{"formula": "cobalt", "sg": "Fm-3m, No. 225", "case": "substitutional Sc (Sc_Co), 1 in 27", "xc": "GGA-PBEsol", "lattice constant a [Å]": 3.495, "mean distance from the doped site to its 12 nearest neighbours [Å]": 2.548, "change in volume per atom [%]": 2.413}
{"formula": "ScGaAl", "case": "(001) film, about 8 Å thick (on the ordered crystal's own axes), with In for the outermost Ga", "xc": "r²SCAN", "theoretical band gap [eV]": 0.00}
{"formula": "GST124", "sg": "R3m, No. 160", "case": "Zn-for-Ge substitution (Zn_Ge), 1 in 4", "xc": "MACE-MPA-0 (machine-learned potential)", "remark": "doubtful: it includes the strain energy of another functional's geometry", "substitution energy [eV]": -0.38}
{"formula": "orthorhombic perovskite YGaO3", "case": "(001) surface, 7.9 Å film", "xc": "HSE06", "surface energy [J/m2]": 1.43}
{"formula": "Pt7Cu", "sg": "Fm-3m, No. 225", "case": "Sc-for-Cu substitution (Sc_Cu), 1 in 4", "xc": "HSE06", "remark": "doubtful", "density of states within about 0.4 eV of the Fermi level [states/eV per atom]": 0.834}
{"formula": "MnRu4Ir", "sg": "Pm, No. 6", "xc": "PET-OMat-S (machine-learned potential)", "transverse speed of sound in a polycrystal [km/s]": 3.522, "elastic Debye temperature [K]": 484.7}
{"formula": "Fe2Pt3Ni", "sg": "P4/mmm, No. 123", "xc": "r²SCAN", "net moment [μB/atom]": 1.40}
{"formula": "indium(III) phosphide", "sg": "P4_2/mnm, No. 136", "xc": "r²SCAN", "theoretical band gap [eV]": 1.17, "measured": "InP (zincblende, F-43m): band gap = 1.34 eV (298 K, direct)"}
{"formula": "InGaAlAs3", "sg": "P3m1, No. 156", "case": "neutral vacancy on the Al sublattice (V_Al), 24-atom cell", "xc": "r²SCAN", "mean outward shift of the defect site's first shell of neighbours [Å]": -0.110, "largest shift of a host atom [Å]": 0.209}
{"formula": "LaCuO3", "sg": "Ama2, No. 40", "case": "(010) surface, 19.0 Å film", "xc": "r2SCAN+rVV10", "surface energy [J/m2]": 1.22}
{"formula": "Cs2NaScH6", "sg": "Fm-3m, No. 225", "case": "(110) surface, 12.5 Å film", "xc": "LDA+SOC", "ionization energy [eV]": 5.01}
{"formula": "Zr3Nb2MoN6", "sg": "P-6m2", "xc": "optB86b-vdW", "density of states within about 0.4 eV of the Fermi level [states/eV per atom]": 0.452}
{"formula": "Sc4Sb3Se", "sg": "Cmmm, No. 65", "case": "neutral interstitial H (H_i), 32-atom cell", "xc": "r²SCAN", "density of states within about 0.4 eV of the Fermi level [states/eV per atom]": 0.294}
{"formula": "MgCdS2", "sg": "P3m1, No. 156", "case": "In-for-Cd substitution (In_Cd) (site 2 of 3), 1 in 9", "xc": "HSE06", "remark": "doubtful: it includes the strain energy of another functional's geometry", "substitution energy [eV]": 1.42}
{"formula": "PtPd2Al", "sg": "I4/mcm", "case": "(101) surface, 11.1 Å film", "xc": "BLYP", "work function [eV]": 4.64}
{"formula": "beta-lead monoxide", "sg": "Pbcm, No. 57", "xc": "rVV10", "lattice constant a [Å]": 5.918, "lattice constant b [Å]": 5.565, "lattice constant c [Å]": 4.852, "measured": "a = 5.893, b = 5.49, c = 4.753 Å (diffraction, on the paper's own axes)"}
{"formula": "anatase titania", "sg": "I4_1/amd, No. 141", "case": "(110) surface, 6.7 Å film", "xc": "r²SCAN", "mean distance to the nearest neighbour [Å]": 1.849, "distance between the film's outermost nuclei [Å]": 5.591, "shortest distance between two atoms [Å]": 1.791}
{"formula": "Ti3RhCo5Ir3", "sg": "P2/m, No. 10", "xc": "LDA", "remark": "doubtful: it includes the strain energy of another functional's geometry", "energy of mixing from Ti3RhCo8 and Ti3RhIr8 in the P2/m structure [meV/atom]": -39.82}
{"formula": "Ca2Pd2Cu", "sg": "Fdd2, No. 43", "xc": "GGA-PBEsol", "volume [Å³/atom]": 20.1}
{"formula": "Ca2CdBi2", "sg": "Cmc2_1, No. 36", "case": "Hg-for-Cd substitution (Hg_Cd), 1 in 6", "xc": "r2SCAN+SOC", "remark": "doubtful: it includes the strain energy of another functional's geometry", "substitution energy [eV]": 0.16}
{"formula": "Cs2LiBi", "sg": "Cmcm, No. 63", "case": "neutral Li interstitial (Li_i), 32-atom cell, from the pure elements", "xc": "GGA-PBEsol", "defect formation energy [eV]": 0.72}
{"formula": "Ti3Cr3CN5", "sg": "P3m1, No. 156", "xc": "PBEsol+DMFT", "remark": "not the ground state", "largest lasting moment of a d shell in the paramagnet [μB]": 2.796, "largest instantaneous moment of a d shell [μB]": 3.039}
{"formula": "LaYAgZn", "sg": "P4mm, No. 99", "case": "Zr-for-Y substitution (Zr_Y), 1 in 8", "xc": "r²SCAN", "lattice constant a [Å]": 3.640, "lattice constant c [Å]": 7.468, "mean distance from the doped site to its 8 nearest neighbours [Å]": 2.944, "change in volume per atom [%]": -1.194}
{"formula": "ZrWMoS6", "sg": "Cm, No. 8", "case": "2D form, 2 layers", "xc": "r2SCAN+rVV10", "cleavage energy [J/m2]": 0.38}